| crystal | symmetry | case | theory | remark | average volume per atom [Å³/atom] | experimental value |
|---|---|---|---|---|---|---|
| monoclinic zirconium palladium germanide (ZrPd₃Ge₄) | Pm | - | r²SCAN | - | 18 | - |
| Ba2TeSe | P4/mmm | - | r2SCAN+rVV10 | - | 34 | - |
| Nb3Co2NiSi3 | P3m1 | - | PBEsol | - | 15 | - |
| Ti₅Al₂C₃ MAX phase | - | +1% [11-20] uniaxial strain | PET-OMAD-S (machine-learned potential) | - | 13 | - |
| tetragonal PtAu₄Li₄ intermetallic | I4/mmm | - | PBEsol | - | 15 | - |
| orthorhombic Nb₂Ni intermetallic | Cmmm | Amm2 ordering | optPBE-vdW | - | 16 | - |
| tetragonal Hf₂Ir₂CoNiAl₂ | P-4m2 | - | r²SCAN | - | 15 | - |
| trigonal WV₂S₂Se₄ | P3m1 | FM spin arrangement | rev-vdW-DF2 | - | 20 | - |
| Ti2Ni3 | Cmcm | +3% uniaxial strain along [100] | SG4 | - | 13 | - |
| tetragonal cesium tantalum selenide (Cs₃TaSe₄) | I-42m | - | PET-OMat-S (machine-learned potential) | - | 52 | - |
| monoclinic SnH₇N₃O₃ | P2₁/c | - | r2SCAN+D3(BJ) | - | 11 | - |
| SrZnSi | P-6m2 | - | WC | - | 23 | - |
| orthorhombic magnesium cadmium mercury selenide (MgCdHg₂Se₄) | Pmm2 | - | PBEsol | - | 28 | - |
| Cs2AgBiCl6 double perovskite | Fm-3m | -2.25% biaxial strain in the (001) plane | PBEsol | - | 30 | unstrained Cs2AgBiCl6 (Fm-3m): volume = 31.43 Å³/atom (293 K, diffraction) |
| orthorhombic strontium lead telluride (SrPb₂Te₃) | Immm | - | r²SCAN | - | 36 | - |
| tetragonal BaSrMnZn₂As₂O₂ | I4mm | (001) biaxial strain, ε = +0.5% | MACE-MPA-0 (machine-learned potential) | - | 19 | - |
| Cu2HgSnSSe3 | Cm | - | PET-OMat-S (machine-learned potential) | - | 25 | - |
| tetragonal LaAgAuGa₂ intermetallic | P4/nmm | - | PBEsol | - | 20 | - |
| orthorhombic TaRhCu₂ intermetallic | Pmmn | - | SevenNet-l3i5 (machine-learned potential) | - | 14 | - |
| RbIn2TiCl6 | R3 | - | MACE-MPA-0 (machine-learned potential) | - | 33 | - |
| ZrTaGa4 | P6/mmm | - | r²SCAN | - | 17 | - |
| wurtzite mercury(II) selenide | - | - | optB88-vdW | - | 31 | HgSe (F-43m): volume = 27.98 Å³/atom (diffraction) |
| rhombohedral Na₂BrI | R-3m | P2/m chemical order, 50% hetero-pairs | MACE-MPA-0 (machine-learned potential) | - | 31 | - |
| nickeline (NiAs) | P63/mmc | +3% biaxial strain in the (10-10) plane | r²SCAN | - | 14 | unstrained NiAs (P63/mmc): volume = 14.07 Å³/atom (diffraction) |
| C2H9N4O4As | Cc | at 0.5 GPa | r2SCAN+D3(BJ)-ATM | - | 9 | - |
| cubic Heusler Mn₃Ga | - | at p = 3 GPa | r²SCAN | doubtful: the cell isn't fully relaxed | 12 | - |
| triclinic Al₃GaP₄S₁₂Se₄ | P1 | (001) biaxial strain, ε = +1% | r²SCAN | - | 24 | - |
| L12 Pd₃Sn | - | (001) biaxial strain, ε = -2% | PBEsol | - | 15 | unstrained Pd3Sn (Pm-3m): volume = 15.71 Å³/atom (diffraction) |
| hexagonal europium gold zinc antimonide (Eu₂AuZn₂Sb₃) | P6₃/mmc | at p = 0.5 GPa | PBEsol | - | 25 | - |
| titanite-type CaGe₂O₅ | C2/c | - | rigid-ion Morse (force field) | - | 12 | CaGe2O5 (P1): volume = 11.28 Å³/atom (diffraction) |
| TiPt2S2Se4 | P-3m1 | -2% biaxial strain in the (0001) plane | r2SCAN+D3(BJ) | - | 21 | - |
| orthorhombic niobium aluminum nitride (Nb₃AlN) | Cmcm | - | r2SCAN+SOC | - | 15 | - |